Calculated properties

We ran PET-MAD-S 1.6 (machine-learned potential) on PbMg3Se2Te2 [R3m, rhombohedral] and found that its elastic stiffness constant C44 is 33.31 GPa, its Poisson's ratio (Hill) is 0.253, its speed of sound (longitudinal, polycrystalline) is 4.023 km s⁻¹, its isotropic aggregate VS is 2.313 km s⁻¹ and its θD^el is 259.8 K.
When Nb2TiVS8 [Cm, monoclinic] is calculated with HSE, the calculated bandgap is 0.00 eV.
When ScY [R-3m, rhombohedral] is calculated with GGA-PBE, the volume is 28.3 Å³ per atom.
When Pb2InAsO6 [P4/mmm, tetragonal] is calculated with LDA, the crystal density is 9.238 g/cm³, the average nearest-neighbour interatomic distance is 2.077 Å, the lattice parameter a is 4.001 Å, the lattice constant c is 7.861 Å and the mean distance d_avg of the 6 nearest atoms from the As site is 1.914 Å.
When K2AgNiF6 [Fm-3m, cubic] is calculated with GGA-PBE, the ΔEf is -2.07 eV atom⁻¹.
When InGaPAs [Pmm2] (+1.5% biaxial strain in the (001) plane, other dimensions held) is calculated with GGA-PBE, the lowest q = 0 optical phonon frequency ν_opt (minus sign if imaginary) is 67.68 1/cm.
We ran GGA-PBEsol on RbBr [F-43m, cubic] and found that its direction-averaged optical dielectric constant is 2.054, its isotropically averaged refractive index n(λ → ∞) is 1.433 and its extraordinary minus ordinary refractive index is 0.000. Measurements on RbBr (Fm-3m) find a refractive index of 1.544 (at 750 nm). Measurements on RbBr (rock-salt, Fm-3m) find an electronic permittivity of 2.33 (square of optical refractive index).
When PbSnO3 [Amm2, orthorhombic] (under biaxial strain of +2.25% in the (010) plane, other dimensions fixed) is calculated with HSE, the calculated smallest valence-to-conduction band gap at the same k-point is 2.799 eV. Experiment gives unstrained PbSnO3 (Fd-3m) a band gap of 2.8 eV (powder, UV-vis diffuse reflectance).
When Ta2O5 [Cmmm, orthorhombic] is calculated with GGA-PBE, the volume is 14.1 Å³ per atom. As measured, Ta2O5 (Pmmm) has a volume of 12.73 Å³/atom (diffraction).
We ran MACE-MPA-0 (machine-learned potential) on Pd3Ni3Cd2N2 [P4mm, tetragonal] (remark: doubtful: it relaxed to a cell whose proportions differ from the given one's by over 8%; without LO-TO splitting) and found that its top zone-centre optical mode is 580 1/cm.
When SnO2 [P3221] is calculated with GGA-PBEsol, the crystal density is 5.059 g/cm³, the average nearest-neighbour interatomic distance is 1.951 Å, the lattice parameter a is 5.237 Å, the lattice constant c is 6.247 Å and the mean distance d_avg of the 4 nearest atoms from the Sn site is 1.956 Å. Experiment gives SnO2 (cassiterite, P42/mnm) a density of 7.02 g/cm³ (mean value for mineral).
We ran PET-OMat-S (machine-learned potential) on AlCo2Ni [P21/m] and found that its volume is 11.5 Å³ per atom.
When Zn6SSe3Te2 [P3m1, trigonal] is calculated with GGA-PBE, the bulk elastic modulus is 52 GPa.
When a sheet of ZrSnSe4 is calculated with revPBE, the average DOS within approximately ±0.2 eV of the Fermi level is 0.191 states/eV per atom.
When SrCaAl2O6 [P4/mmm, tetragonal] is calculated with CHGNet 0.3.0 (machine-learned potential), the bulk elastic modulus is 133 GPa.
When Al3PAsSb [Cm, monoclinic] (+3% isotropic strain within the (001) plane) is calculated with GGA-PBE, the volume is 25.6 Å³ per atom.